DFT results

MgZnPb2Br8 (space group C2/m); rVV10; volume 30.9 Å³/atom
Cd₂HfSnO₆ (space group R3); GW (G0W0@HSE06); calculated band gap Eg 4.02 eV
Ta₃NbCo₄Ge₄ (space group P4̄3m), uniaxially strained by +1% along [110], zero transverse strain; r2SCAN+rVV10; calculated band gap Eg 1.34 eV
Pd₃TeSe₅ (space group P3m1); rVV10; C33 69.06 GPa; C44 14.02 GPa; Poisson's ratio (Voigt–Reuss–Hill average) 0.348
TiSi2C3 (space group P3m1), -0.5% biaxial strain in the (10-10) plane; WC; calculated lowest direct band-gap energy E_dir 1.220 eV
Be₂CdZnSe₄ (space group Amm2); GGA-PBEsol (remark: without LO-TO splitting); ω_max(Γ) 508 cm⁻¹
CoMn₇ (space group Fm3̄m), lattice fixed to that of CoNi₇; GGA-PBEsol; D(E) averaged from about 0.2 eV below to about 0.2 eV above EF 1.326 states/eV per atom; spin polarization near the Fermi level 1.71 %; maximum local spin moment 0.983 μ_B
ordered Hf₀.₅Zr₀.₅Mo₂ (space group F4̄3m); HSE; volume 17.9 Å³/atom
Li2CdGeSe2Te2 (space group C2); r²SCAN; cell parameter a 13.42 Å; b-axis lattice constant 6.050 Å; unit-cell edge length c 6.022 Å; crystal density 4.596 g/cm^3; mean NN distance 2.508 Å; ∠(a, c) of the conventional cell 115.2 °
CuSiAsSe (space group R3m); SevenNet-0 (machine-learned potential); bulk modulus 64 GPa
WMoRuCo (space group Pmm2); GGA-PBEsol; D(E) averaged from about 0.2 eV below to about 0.2 eV above EF 1.038 states/eV per atom; average electron speed at the Fermi level 3.580 10⁵ m/s; GH 112.5 GPa; VRH Young's modulus 300.2 GPa; Drude plasma energy ħω_p averaged over directions 5.909 eV; product of resistivity and electron mean free path, averaged over directions 6.582 10⁻¹⁶ Ω m²
LaSbAs (space group P6̄m2); WC; calculated band gap Eg 0.00 eV
SnN3Cl (space group P21/m); GGA-PBEsol; hole effective mass (harmonic mean over directions) 0.606 mₑ
HfZrPtSe₆ (space group P3m1); r2SCAN+SOC; calculated band gap Eg 0.24 eV
Ca₂CdIBr₅ (space group Cm), uniaxially strained by +2.4% along [010], zero transverse strain; PET-OMAD-S+D3(BJ) (machine-learned potential); softest optical mode frequency at q = 0 (negative if unstable) 28.87 cm⁻¹
SrZrO₃ (space group Imma); HSE; volume 13.8 Å³/atom; vs measured: SrZrO3 (Pnma): volume 13.79 Å³/atom (diffraction)
Ni₅AuSn₆ (space group R3̄), (0001) in-plane biaxial strain of -1.5%; r²SCAN (remark: without LO-TO splitting); ω_max(Γ) 247 cm⁻¹
Mg₂HfO₄ (space group Fd3̄m); PET-MAD-S 1.6 (machine-learned potential); average lattice thermal conductivity at room temperature 16.82 W/mK; lattice thermal conductivity (κxx + κyy + κzz)/3 at room temperature with one isotope per element 17.06 W/mK
Zn₂SnSiN₄ (space group I4̄), (001) in-plane biaxial strain of -2%; r2SCAN+D3(BJ) (remark: without LO-TO splitting); ω_max(Γ) 822 cm⁻¹
Ag₄BC (space group P4/mmm); r²SCAN; volume 14.6 Å³/atom
Fe₃InSn₂ (space group P6/mmm); optPBE-vdW (remark: not the ground state); volume 18.3 Å³/atom
Cs2SnBrCl3I2 (space group Fmm2); HSE; formation enthalpy -1.41 eV per atom
MgGa₄O₇ (space group C2/c); GFN1-xTB (tight binding); softest optical mode frequency at q = 0 (negative if unstable) -65.78 cm⁻¹
CaSn₄Se₃S₂ (space group Cm); r²SCAN; calculated lowest direct band-gap energy E_dir 0.558 eV